Simulation summary

With DFT (PBE), we obtain for PbSiC2 [P3m1, no. 156] (under biaxial strain of -0.5% in the (10-10) plane) (remark: doubtful) a mean electronic dielectric constant ε∞ of 10.84.
With DFT (PBE), we obtain for chalcopyrite ZnSiAs2 [I-42d] a theoretical band-gap energy of 0.87 eV. In the lab, ZnSiAs2 (I-42d) shows a band gap of 1.7 eV (chalcopyrite, 300 K, direct).
With MACE-MPA-0 (machine-learned potential), we obtain for Y2InGaO6 [R3, no. 146] (at the lattice parameters of Sc2InGaO6) a lowest zone-centre optic mode frequency (negative when imaginary) of 151.9 cm-1.
Calculations on CaZnTe2 [R-3m] with DFT (PBE) yield a formation energy from the elements of -0.82 eV per atom.
Calculations on SnGe4STe4 [R3m, no. 160] with r²SCAN+rVV10 yield a CBM effective mass of 0.21 mₑ.
With r²SCAN+rVV10, we obtain for Pb2Si4C3Ge3 [P3m1, no. 156] an average DOS within approximately ±0.4 eV of the Fermi level of 0.184 states/eV per atom.
With GLLB-SC, we obtain for wurtzite GaN [P63mc] a hole conductivity effective mass (directional harmonic mean) of 0.463 mₑ. In experiments on GaN (P63mc), the hole mass is 0.8 m_e (wurtzite).
Calculations on beta-Ge3N4 [P63/m] with DFT (PBEsol) yield a G_VRH of 79.72 GPa, an E_VRH of 209.4 GPa, an elastic constant C11 of 295.3 GPa, an elastic constant C12 of 155.6 GPa and an elastic constant C13 of 94.14 GPa. Experiment gives Ge3N4 (γ, spinel, Fd-3m) a shear modulus of 141 GPa (nanoindentation).
Calculations on a 2D form of WSe2 (under an in-plane biaxial strain of -1%) with Stillinger-Weber (force field) yield a strain-induced change in total energy of 3.080 meV/atom and a mean in-plane 2D stress (positive = tensile) of -1.612 N/m.
Calculations on Co3Au3PdZn [P4mm, no. 99] with DFT (PBE) yield a magnetization M of 0.69 μB/atom.
Calculations on MgAl [Imma, no. 74] with PBE+D4 (remark: doubtful: it includes the strain energy of another functional's geometry) yield a relative energy vs. R-3m ordering of -12.68 meV/atom.
With DFT (PBE), we obtain for Cs2CdSe2O6 [R-3m, no. 166] (under biaxial strain of +1.5% in the (10-10) plane) a CBM effective mass of 0.63 mₑ.
With PBE+D3(BJ), we obtain for TiReS3Se [P3m1, no. 156] a ρ_calc of 6.197 g cm⁻³, a mean nearest-neighbour distance of 2.425 Å, an a of 3.289 Å, a c-axis lattice parameter of 23.41 Å and a Ti-site bond length averaged over the 6 nearest neighbours of 2.447 Å.
With DFT (PBE), we obtain for ScInN2 [R-3m, no. 166] (under biaxial strain of +3% in the (10-10) plane) a theoretical minimum direct band gap of 1.645 eV.
With DFT (PBE), we obtain for SnPN3 [Amm2, no. 38] (remark: doubtful: it includes the strain energy of another functional's geometry) a formation energy from the elements of 0.09 eV per atom.
With PBE+U, we obtain for MgMnSi2O6 [C2/c, no. 15] a theoretical gap between occupied and unoccupied bands at the sampled k-points (may overestimate the band gap, reported as 0 below 0.1 eV) of 3.35 eV.
With DFT (LDA), we obtain for Sr2HfTiO6 [Amm2, no. 38] (under biaxial strain of +1.5% in the (001) plane) a mean atomic volume of 12.9 Å3/atom.
With DFT (PBE), we obtain for W2SiC [P4/mmm, no. 123] a mean atomic volume of 13.2 Å3/atom.
With PBE0@PBE, we obtain for W3MoO12 [Amm2, no. 38] (uniaxial [010] strain of +1.2%) a theoretical minimum direct band gap of 2.600 eV.
Calculations on NbWMo5 [Fmm2, no. 42] (uniaxial [001] strain of +1.6%) with DFT (PBEsol) yield a maximum first-shell bond length around tungsten of 2.738 Å and an average lateral strain of -0.486 %.
Calculations on hcp Au [P63/mmc] with RPBE yield a mean atomic volume of 18.6 Å3/atom. Experimentally, Au (P63/mmc) has a volume of 17.77 Å³/atom (diffraction).
With TPSS, we obtain for LiNbS3 [Cc] (at 16 GPa) (remark: doubtful: it includes the strain energy of another functional's geometry) an enthalpy with the R-3c phase taken as zero of -130.0 meV/atom.
With DFT (PBE), we obtain for In2TiMoO6 [P4/mmm, no. 123] a G_VRH of 71.48 GPa, an E_VRH of 187.3 GPa, an elastic constant C11 of 286.2 GPa, an elastic constant C12 of 108.3 GPa, an elastic constant C13 of 109.3 GPa and an elastic constant C33 of 256.0 GPa.
With DFT (PBE), we obtain for rutile HfO2 [P42/mnm] a formation energy from the elements of -3.44 eV per atom. Measurements on HfO2 (phase not stated) find a formation enthalpy of -1113.5 kJ/mol (298 K).